First-principles data

1. BeSiN2 (space group P3m1, no. 156): DFT-r2SCAN total magnetic moment per atom 0.00 μ_B/atom
2. MnZrW2I12 (space group P2/m, no. 10): r2SCAN+U+rVV10 calculated density 5.58 g cm⁻³
3. K2CaH4 (space group I4/mmm): DFT-r2SCAN total magnetic moment per atom 0.00 μ_B/atom
4. ReSiO4 (space group Cmcm): DFT-r2SCAN maximum altermagnetic spin splitting 0.03 eV, mean altermagnetic spin-splitting energy ⟨ΔE⟩ 0.005 eV, energy by which the lowest altermagnetic ordering is favored over its best non-AM competitor 2.4 meV per magnetic atom
5. Mg3(BO3)F3 (space group P63/m): DFT-PBE atomic volume 10.8 Å^3/atom; vs experiment: volume 10.41 Å³/atom (diffraction)
6. (C2H4O)(Br2) (space group Cmcm): r2SCAN+D4 total magnetic moment per atom 0.00 μ_B/atom
7. Co9H (space group C2/m, no. 12): DFT-r2SCAN site magnetic moment (max.) 1.95 μB, magnetisation μ0M 1.89 T, magnitude of the spin polarization at the Fermi level 67 %, FM stabilisation energy against the most favourable competing order 80 meV per magnetic atom
8. T-YTaO4 (space group I41/a, no. 88): DFT-HSE06 total magnetic moment per atom 0.00 μ_B/atom
9. SrSn2Sb2 (space group R-3m, no. 166): DFT-r2SCAN total magnetic moment per atom 0.00 μ_B/atom
10. CsLuCd3Te5 (space group R3m, no. 160): DFT-r2SCAN atomic volume 36.7 Å^3/atom
11. Ni2VSi (space group I4/mmm, no. 139): DFT-r2SCAN atomic volume 11.4 Å^3/atom
12. alpha-Li2O: DFT-PBEsol total magnetic moment per atom 0.00 μ_B/atom
13. NaSbTe2 (space group R-3m, no. 166): r2SCAN+rVV10 calculated density 5.35 g cm⁻³, E_hull (compound itself excluded from the hull) -30 meV/atom, atomization energy per atom 2.77 eV/atom; vs experiment: NaSbTe2 (cubic, Fm-3m): density 5.24 g/cm³ (calculated from lattice parameters; quenched, metastable)
14. Rb2WSe4 (space group Pnma, no. 62): HSEsol calculated Eg (direct) 1.99 eV, calculated band gap with SOC 1.97 eV, calculated density 4.82 g cm⁻³, E_hull (compound itself excluded from the hull) 5 meV/atom
15. Cr3F8 (space group C2/m): r2SCAN+U total magnetic moment per atom 0.00 μ_B/atom
16. BiOF (space group P4mm): DFT-PBE calculated density 8.27 g cm⁻³, E_hull (compound itself excluded from the hull) 65 meV/atom, atomization energy per atom 4.00 eV/atom; vs experiment: BiOF (zavaritskite, P4/nmm): density 9 g/cm³ (measured specific gravity)
17. La2YIr2 (space group P4/mbm, no. 127): DFT-r2SCAN atomic volume 25.2 Å^3/atom
18. Ca3Rh8B6 (space group Fmmm, no. 69): DFT-r2SCAN calculated density 7.36 g cm⁻³, E_hull (compound itself excluded from the hull) -4 meV/atom, atomization energy per atom 5.81 eV/atom, electronic density of states at the Fermi level N(EF) 0.27 per eV per atom
19. NbCoB2 (space group Pnma, no. 62): DFT-r2SCAN calculated density 7.51 g cm⁻³, atomization energy per atom 6.49 eV/atom, electronic density of states at the Fermi level N(EF) 0.37 per eV per atom
20. AgAsS2 (space group C2/c, no. 15): DFT-PBE total magnetic moment per atom 0.00 μ_B/atom
21. Te8IBr (space group P1, no. 1): r2SCAN+rVV10 calculated Eg (direct) 0.79 eV
22. Rb2TaAgPo4 (space group C2, no. 5): Slack's formula on r2SCAN+rVV10's elastic constants κL (Slack, 300 K) 0.2 W/(m·K)
23. Rb2KYBr6 (space group P21/c, no. 14): DFT-HSE06 calculated Eg (direct) 5.47 eV
24. Li8B2N4(CN2) (space group C2/m): r2SCAN+rVV10 atomic volume 9.6 Å^3/atom
25. Mg2Al2Se5 (space group C2, no. 5): r2SCAN+rVV10 atomic volume 25.2 Å^3/atom
26. RbGdSe2 (space group R-3m, no. 166): DFT-r2SCAN atomic volume 31.4 Å^3/atom; vs experiment: volume 30.84 Å³/atom (153 K, diffraction)
27. Cs2H17 (space group Pmm2, no. 25): DFT-r2SCAN calculated density 1.22 g cm⁻³, E_hull (compound itself excluded from the hull) 16 meV/atom, atomization energy per atom 2.20 eV/atom
28. Tc2Al5 (space group C2/m): DFT-r2SCAN (remark: the magnetic order is undecided) total magnetic moment per atom 0.13 μ_B/atom
29. HfFeCo2 (space group Fm-3m, no. 225): DFT-r2SCAN calculated density 10.67 g cm⁻³, atomization energy per atom 5.35 eV/atom, electronic density of states at the Fermi level N(EF) 0.405 per eV per atom
30. WBe2C2 (space group P-3m1, no. 164): DFT-r2SCAN calculated density 9.16 g cm⁻³, atomization energy per atom 6.22 eV/atom, electronic density of states at the Fermi level N(EF) 0.196 per eV per atom
31. YRhP (space group Pnma, no. 62): DFT-r2SCAN dissimilarity of the filled rhodium d states to those of copper 0.52 eV
32. ZrNiSn (space group P63/mmc, no. 194): DFT-r2SCAN calculated density 8.18 g cm⁻³, atomization energy per atom 5.03 eV/atom, electronic density of states at the Fermi level N(EF) 0.433 per eV per atom; vs experiment: ZrNiSn (MgAgAs type, F-43m): density 7.81 g/cm³ (X-ray density, X-ray powder diffraction)